Computed values

MgCd2S2Se in I-4m2, +2.4% biaxial strain in the (001) plane, other dimensions held / r²SCAN0 / calculated Eg^dir 3.211 eV
open-framework silicon (Si24) / GLLB-SC / calculated Eg^dir 1.023 eV; vs experimental value: smallest direct gap 1.51 eV (single crystal, optical absorption)